PBE gives RuCoPd₂Si₈ (No. 99) (+3% (001) biaxial strain) a near-Fermi-level density of states (DOS, window half-width ≈ 0.4 eV) of 0.313 states/eV per atom, a strain energy E_s of 6.942 meV/atom and an average in-plane stress (tensile positive) of 2.104 GPa. revPBE gives cubic BaZrO₃ (No. 221) an arithmetic mean of the Voigt and Reuss shear moduli of 89.83 GPa, a Hill-averaged Young's modulus of 222.0 GPa, a stiffness matrix element C11 of 275.9 GPa, a stiffness matrix element C12 of 71.80 GPa and a stiffness matrix element C44 of 82.50 GPa. In experiments on it, the shear modulus is 103 GPa and the Young's modulus is 243 GPa. PET-OMat-S+D3(BJ) (machine-learned potential) gives ilmenite-type MgSnO₃ (No. 148) (3 GPa) an average volume per atom of 11.2 Å3/atom. PBEsol gives B₂NSb (No. 156) (remark: doubtful: it includes the strain energy of another functional's geometry) an E_f of 0.71 eV atom⁻¹. GW (G0W0@PBE) gives wurtzite BeO (+3.6% (0001) biaxial strain, out-of-plane dimension fixed) a calculated direct gap E_g,dir of 9.255 eV. In the lab, unstrained BeO (bromellite, P63mc) shows a band gap of 10.2 eV. PBE+D3(BJ) gives In₄Ga₄S₃Se₅ (No. 156) (+4.5% [1-100]/[0001] shear strain) a strain energy E_s of 1.280 meV/atom and a shear stress of 0.304 GPa. SevenNet-0 (machine-learned potential) predicts that EuNb2O6 (P4/mmm) has an arithmetic mean of the Voigt and Reuss shear moduli of 50.25 GPa, a Hill-averaged Young's modulus of 137.4 GPa, a stiffness matrix element C11 of 346.9 GPa, a stiffness matrix element C12 of 50.76 GPa, a stiffness matrix element C13 of 108.0 GPa and a stiffness matrix element C33 of 335.5 GPa. PBE gives Ga2AlPAs2 (P3m1) an electron band mass of 0.07 mₑ. GW (G0W0@PBE) gives ScCuTe₂ (No. 156) ([11-20] axis strained by +2%, remaining dimensions unchanged) a calculated band-gap energy of 0.99 eV. RPBE gives Mo₂Co₃Pt₃ (No. 47) (remark: doubtful: it includes the strain energy of another functional's geometry) an E_f of -0.02 eV atom⁻¹. PBEsol predicts that AuCuIn₈ (No. 21) has an E_f of -0.06 eV atom⁻¹. PBE+U predicts that Ag₆Ti₂CrF₁₈ (No. 164) has a maximum spin magnetic moment on a single atom of 2.940 μ_B.